Calculated properties

tetragonal SrNbO2S (P4/mmm, #123) was studied in LDA, where its bulk modulus K equals 149 GPa. trigonal platinum arsenide PtAs2 (P-3m1, #164) (started as C2/m) was studied in rev-vdW-DF2, where its bulk modulus K equals 86 GPa. In the lab, PtAs2 (cubic pyrite, Pa-3) shows a bulk modulus of 224 GPa (powder, synchrotron X-ray diffraction in diamond anvil cell). rhombohedral yttrium scandium indium nitride YSc2InN4 (R3m, #160) was studied in PET-MAD-S 1.6+D3(BJ) (machine-learned potential), where its bulk modulus K equals 182 GPa. trigonal cadmium mercury sulfide CdHgS2 (P3m1, #156) was studied in optB88-vdW, where its bulk modulus K equals 55 GPa. Within GGA-PBEsol, SnSi4C5 (Imm2) is found to have a bulk modulus K of 201 GPa. tetragonal FeCo4Ni3 intermetallic (P-4m2, #115) was studied in PET-OMat-S (machine-learned potential), where its bulk modulus K equals 182 GPa. tetragonal barium lead zirconium oxide BaPbZr2O6 (P4/mmm, #123) was studied in GGA-PBEsol, where its bulk modulus K equals 166 GPa. monoclinic TaVCN (Cm, #8) was studied in PET-MAD-S 1.6 (machine-learned potential), where its bulk modulus K equals 271 GPa. hexagonal lithium titanium oxide Li8TiO6 (P6_3cm, #185) was studied in LDA, where its bulk modulus K equals 85 GPa. Li3Zn (Fm-3m) was studied in LDA, where its bulk modulus K equals 29 GPa. Within PET-OMAD-S (machine-learned potential), trigonal cadmium lead selenide Cd5PbSe6 (P-3m1, #164) is found to have a bulk modulus K of 62 GPa. diamond cubic Si (Fd-3m) was studied in r²SCAN, where its bulk modulus K equals 97 GPa. In the lab, it shows a bulk modulus of 98.8 GPa (isothermal). Within PET-MAD-S 1.6 (machine-learned potential), orthorhombic CsPbF2I (Pmmm, #47) is found to have a bulk modulus K of 26 GPa. Within GGA-PBE, cubic potassium rhenium iodide K2ReI6 (Fm-3m, #225) (remark: not the ground state) is found to have a bulk modulus K of 9 GPa. Within LDA, tetragonal B2SbAs (P-4m2, #115) is found to have a bulk modulus K of 118 GPa. In8Se7S (P3m1) was studied in MACE-MPA-0+D3(BJ) (machine-learned potential), where its bulk modulus K equals 28 GPa. trigonal PtPbCSn (P3m1, #156) was studied in MACE-MPA-0 (machine-learned potential), where its bulk modulus K equals 64 GPa. cubic Co (Fm-3m, #225) was studied in MACE-MPA-0 (machine-learned potential), where its bulk modulus K equals 206 GPa. In the lab, it shows a bulk modulus of 187 GPa (fcc). Within revTPSS, fcc Y is found to have a bulk modulus K of 40 GPa. As measured, Y (P63/mmc) has a bulk modulus of 41.2 GPa (CRC Handbook value). cubic rubidium tungsten chloride Rb2WCl6 (Fm-3m, #225) was studied in r²SCAN, where its bulk modulus K equals 16 GPa. hexagonal molybdenum boride MoB2 (P6/mmm, #191) (on the lattice of VB2) was studied in GGA-PBEsol, where its bulk modulus K equals 507 GPa. When MoB2 (P6/mmm) is measured, the bulk modulus is 317 GPa (powder, synchrotron XRD in a diamond anvil cell to 32.1 GPa). B2 ScAg (Pm-3m, #221) was studied in GGA-PBE, where its bulk modulus K equals 81 GPa. orthorhombic In2PSb (C222, #21) was studied in PET-OMat-S (machine-learned potential), where its bulk modulus K equals 55 GPa. Within GGA-PBE, Pd2BiAs (P-6m2) is found to have a bulk modulus K of 102 GPa.